DFT results

According to r2SCAN meta-GGA, V$_7$Ru (I4/mmm, No. 139) has a mean atomic volume of 13 A^3/atom. At the N12 level, In3Al2Sb2As3 (Imm2) shows a mean atomic volume of 28 A^3/atom. Experiment gives unstrained ZnGeP2 (I-42d) a volume of 20.05 Å³/atom (diffraction). According to vdW-DF2, chalcopyrite ZGP ((110) biaxial strain, ε = -1.5%) has a mean atomic volume of 22 A^3/atom. At the CHGNet 0.3.0 (machine-learned potential) level, TiMnFePt (Pmmm, No. 47) (-2.4% [001] uniaxial strain) shows a mean atomic volume of 14 A^3/atom.